First-principles data

rock salt TlBr, with the lattice vectors of TlI / PBEsol0 / calculated smallest direct gap 3.729 eV [observed: unstrained TlBr (CsCl structure, Pm-3m): smallest direct gap 3.02 eV (4.2 K, X6+ to X6-)]
GaBP2 (space group P-4m2, No. 115), pressurized to 10 GPa / GGA-PBE / volume 14.9 Å³ per atom
AgCl, 2D slab / r²SCAN+D3(BJ) / electron affinity 4.78 eV
Sc3CoBC3 (space group Cm, No. 8), under uniaxial strain of -0.75% in the [100] direction / GGA-PBE / volume 11.5 Å³ per atom
TiNbAlC (space group P-3m1, No. 164) / GGA-PBEsol / density of states within about 0.4 eV of the Fermi level 0.343 states/eV per atom
Ti2CN (space group Pmm2, No. 25), under uniaxial strain of -0.8% in the [010] direction / GFN1-xTB (tight binding) / energy relative to the unstrained cell 0.642 meV/atom / uniaxial stress, positive in tension -2.684 GPa
KLaMg2O4 (space group P4/mmm, No. 123), (001)-plane biaxial strain: +3% / GGA-PBEsol / volume 15.2 Å³ per atom
Zn4Sn2SiGeO12 (space group R3, No. 146) / PBE+D3(BJ) / calculated smallest direct gap 1.466 eV
NbWAsP3 (space group Cm) / rev-vdW-DF2 / density of states within about 0.2 eV of the Fermi level 0.435 states/eV per atom
MgZnO2 (space group P3m1, No. 156), under uniaxial strain of -1.5% in the [0001] direction / PET-MAD-S 1.6 (machine-learned potential) / energy relative to the unstrained cell 0.775 meV/atom / uniaxial stress, positive in tension -1.382 GPa
FeCo9 (space group P-6m2, No. 187) / SevenNet-0 (machine-learned potential) / lowest optical phonon at the zone centre (negative if imaginary) 43.82 cm⁻¹
HfZrO4 (space group Cmmm, No. 65) / SevenNet-l3i5 (machine-learned potential) / energy relative to the I41/a structure -9.46 meV/atom
CsCuO (space group Cmcm, No. 63) / rSCAN (remark: doubtful: it includes the strain energy of another functional's geometry) / energy of formation -1.02 eV per atom
cubic perovskite BaZrO3, under uniaxial strain of -2.4% in the [001] direction / MACE-MPA-0 (machine-learned potential) / volume 15.2 Å³ per atom [observed: unstrained BaZrO3 (Pm-3m): volume 14.73 Å³/atom (diffraction)]
Mg2Cd3Te5 (space group R3m, No. 160), +2% strain along the [0001] axis, no transverse cell relaxation / r²SCAN / mean electron mass 0.13 electron masses
In2GaAl3N6 (space group P3m1) / PET-OMat-S (machine-learned potential) / lowest optical phonon at the zone centre (negative if imaginary) 59.73 cm⁻¹
HfSnS2Se2 (space group Cm, No. 8), (001)-plane biaxial strain: +1.6% / optB88-vdW / energy relative to the unstrained cell 2.996 meV/atom / mean in-plane stress, positive in tension 1.151 GPa
monoclinic LaTaO4 / DFT-LDA (remark: doubtful) / mean electron mass 0.95 electron masses
LiBaP (space group P-62m), +2.4% biaxial strain in the (0001) plane, other dimensions held / GGA-PBEsol / calculated smallest direct gap 0.736 eV
BiGaO3 (space group P63/mmc) / GGA-PBEsol / elastic constant C44 88.90 GPa / Poisson's ratio (Hill average) 0.366 / longitudinal speed of sound in a polycrystal 5.183 km/s / transverse speed of sound in a polycrystal 2.381 km/s / elastic Debye temperature 335.8 K
Pt4SiGe3 (space group Pm, No. 6) / GGA-PBEsol / mean distance from the Pt site to its 10 nearest neighbours 2.719 Å
TaNbC2 (space group C2/m, No. 12), under uniaxial strain of +0.8% in the [001] direction / PET-OMat-S (machine-learned potential) / volume 11.4 Å³ per atom
Ge3Sn (space group P3m1, No. 156) / MACE-MPA-0 (machine-learned potential) / volume 26.2 Å³ per atom
NbRh3 (space group Pm-3m, No. 221) / PBEsol+SOC / calculated band gap 0.00 eV